DFT results

We ran PBE+D3(BJ) on delta-AuSn (P63/mmc) and found that its volume is 22.9 Å³/atom. When it is measured, the volume is 22.35 Å³/atom (diffraction).
When CdZn5S3Se3 (Cm) (-1% biaxial strain in the (001) plane) is calculated with Stillinger-Weber (force field), the volume is 21.9 Å³/atom.
We ran PET-OMat-S (machine-learned potential) on Ga₂NP (#156) (uniaxial strain ε = +1.5% along [112̄0]) and found that its volume is 16.2 Å³/atom.
We ran rev-vdW-DF2 on Pb₂Si₃C₃Sn₂ (#156) and found that its volume is 18.8 Å³/atom.